r2SCAN+rVV10, from the optical spectrum run on NaMgPdAgBiSb (R3m) finished: plasma energy of the free electrons = 5.13 eV
perturbation theory (r2SCAN) run on ordered Mg0.5Hg0.5SiAs2 (I-4) finished: electronic permittivity, as AMSET was given it = 11.5
PBEsol run on Pt6InSn (P4/mmm) finished: shear modulus = 77 GPa, Young's modulus = 209 GPa
PBE0 run on Sr2Ta2O7 (Fd-3m) finished: volume = 13.7 Å³ per atom [measured: Sr2Ta2O7 (Cmc21): volume 13.84 Å³/atom (diffraction)]
r2SCAN, at 300 K with vibrations run on LaAlTeO6 (P312) finished: volume at 300 K with vibrations by r2SCAN = 13.06 Å³ per atom
r2SCAN+rVV10 run on Hg3CdTe4 (P-43m) finished: shear modulus = 13 GPa, Young's modulus = 36 GPa
r2SCAN+DMFT at 600 K, paramagnetic, with an assumed rate for phonons run on SrLaNiO4 (I4mm), double counting: following, bands: r2scan, kelvin: 600 finished: paramagnet's resistivity at 600 K by DMFT = 199 μΩ cm
r2SCAN run on CaGe (Pnma) finished: formation energy = -0.74 eV per atom
r2SCAN run on ordered K0.5Na0.5TaO3 (Fm-3m) finished: electronic permittivity by r2SCAN = 4.78
Boltzmann equation in r2SCAN+rVV10 run on zinc-blende aluminum antimonide, temperature: 300 finished: mean lattice thermal conductivity in r2SCAN with dispersion forces at 300 K = 56.2 W/(m K), lattice thermal conductivity in its worst direction at 300 K by the Boltzmann equation in r2SCAN = 56.25 W/(m K), ratio of the best direction's lattice thermal conductivity to the worst's at 300 K by the Boltzmann equation in r2SCAN = 1.00, mean width of the phonons, as a share of their frequency, at 300 K by the Boltzmann equation in r2SCAN = 0.18 %, share of the lattice thermal conductivity that is tunnelling between modes at 300 K by the Boltzmann equation in r2SCAN = 0.57 % [measured: thermal conductivity 57 W/(m K) (300 K, handbook value)]
r2SCAN run on KCaH3(101) slab (Pnma) finished: surface energy = 0.38 J/m²
a calculation of effective masses (r2SCAN on HSE06's structure, without spin-orbit coupling) run on LiZnGaO3 (Cmc21) finished: density-of-states mass of the electrons = 0.34 mₑ, density-of-states mass of the holes = 2.86 mₑ, mean hole mass = 1.29 mₑ, electrons' least distance to the next band, among the states near their edge = 2.19 eV, electron mass in the lightest direction = 0.31 mₑ, electron mass in the heaviest direction = 0.39 mₑ
r2SCAN+rVV10 run on Na2LiCl2(01-14) slab (P-3m1) finished: work function = 2.62 eV
r2SCAN run on Tl4AgGaTe4 (I222) finished: density = 7.18 g/cm³, energy above competing phases = 33 meV/atom, cohesive energy = 2.65 eV/atom
Boltzmann equation in PET-OMat, on a structure that the potential relaxed and DFT didn't run on Sr4CdMn2O9 (P321), temperature: 300 finished: mean lattice thermal conductivity at 300 K by the Boltzmann equation in a learned potential = 2.13 W/(m K), lattice thermal conductivity in its best direction at 300 K by the Boltzmann equation in a learned potential = 3.28 W/(m K), lattice thermal conductivity in its worst direction at 300 K by the Boltzmann equation in a learned potential = 1.56 W/(m K), ratio of the best direction's lattice thermal conductivity to the worst's at 300 K by the Boltzmann equation in a learned potential = 2.11, mean lattice thermal conductivity with one isotope of each element at 300 K by the Boltzmann equation in a learned potential = 2.14 W/(m K), mean width of the phonons, as a share of their frequency, at 300 K by the Boltzmann equation in a learned potential = 3.09 %
r2SCAN+U run on MgNiP2O7 (P21) finished: bulk modulus = 68 GPa
r2SCAN run on CaCu4As2 (R-3m) finished: width of the hyperbolic range of photon energy = 0.00 eV, chroma C* = 6, lightness L* = 76, redness a* = -2, yellowness b* = 6, least plasma energy over polarisations = 2.98 eV
r2SCAN run on Pd5Ag3Au4(113) slab (Pmm2) finished: surface energy = 1.19 J/m²
r2SCAN+U run on HgNiMn2O6 (C2/m) finished: volume = 12.9 Å³ per atom
r2SCAN run on BiAsO3 (P21) finished: electronic permittivity by r2SCAN = 4.91
r2SCAN run on LaMgCo (Cmcm) finished: largest atomic moment = 1.57 μB, magnetisation = 0.00 T, size of the spin polarisation at Fermi level = 0.00 %, lead of parallel spins over the best other order = -37 meV per magnetic atom
r2SCAN run on Zn9Ga4Te11 (Pm) finished: density = 5.51 g/cm³, energy above competing phases = 22 meV/atom, cohesive energy = 2.54 eV/atom
r2SCAN run on Be6SiO8 (Cmc21) finished: volume = 7.6 Å³ per atom
r2SCAN run on Cu4Be3Zn (P4/mmm) finished: bulk modulus = 149 GPa